DFT results

orthorhombic Hf2MoPtSi2 (hafnium molybdenum platinum silicide) (Pmc21), Ga incorporated on the Si sublattice (site 1 of 2), 1 in 8
functional: r2SCAN meta-GGA
average DOS within approximately ±0.4 eV of the Fermi level: 0.595 states/eV per atom

monoclinic Ge2STe (P21/m), (0 1 0) slab, 6.0 Å film
functional: DFT-LDA
ionization potential (IP): 5.1 eV

Ge3Si (P21/m), Ga substituting for Ge (site 4 of 6), 1 in 24
functional: HSE06 hybrid DFT
remark: doubtful: it includes the strain energy of another functional's geometry
ΔE_sub: 0.5 eV

orthorhombic Ga6P2As3Sb (Pmm2), neutral Sb on the P site, 24-atom cell, from the pure elements
functional: r²SCAN+SOC
remark: doubtful: it includes the strain energy of another functional's geometry
E_form: 0.9 eV

monoclinic Co3Ag2Cu3 intermetallic (Cm)
functional: DFT-LDA
average DOS within approximately ±0.4 eV of the Fermi level: 1.081 states/eV per atom
spin polarisation of the electronic states near the Fermi level: -66.26 %
maximum local spin moment: 1.525 μB

cubic FrK2As (francium potassium arsenide) (Fm-3m)
functional: PET-MAD-S 1.6 (machine-learned potential)
VRH shear modulus G: 8.55 GPa
Young's modulus E in the Hill approximation: 22.74 GPa
C11: 32.62 GPa
C12: 17.13 GPa
C44: 9.13 GPa
Poisson's ratio (Voigt–Reuss–Hill average): 0.330

scheelite-type calcium molybdenum oxide, In incorporated on the Ca sublattice, 1 in 4
functional: HSE06 hybrid DFT
theoretical widest gap in the density of states around EF: 3.852 eV
theoretical energy gap between occupied and unoccupied states: 0.000 eV
expt.: undoped CaMoO4 (I41/a): band gap 4.76 eV (single crystal, optical absorption edge)

trigonal Sc3HfSn2C2 (scandium hafnium tin carbide) (P3m1), (11-20) slab, 5.0 Å film
functional: DFT (PBEsol)
vacuum work function: 3.3 eV

monoclinic PbMgAsO4F (C2/c)
functional: HSE06 hybrid DFT
theoretical band gap Eg: 4.8 eV

monoclinic Ti3MoCo2SiGe2 (Pm)
functional: HSE06 hybrid DFT
average DOS within approximately ±0.4 eV of the Fermi level: 0.370 states/eV per atom

rhombohedral zinc telluride (ZnTe) (R-3m)
functional: r²SCAN+D3(BJ)
remark: doubtful
average electron effective mass: 0.17 mₑ
expt.: ZnTe (F-43m): electron mass 0.13 m_e

monoclinic Ba2SnPbOs2O12 (C2)
functional: vdW-DF2
remark: doubtful: it includes the strain energy of another functional's geometry
ΔH_mix relative to BaPbOsO6 (P312) and BaSnOsO6 (P312): 0.338 meV/atom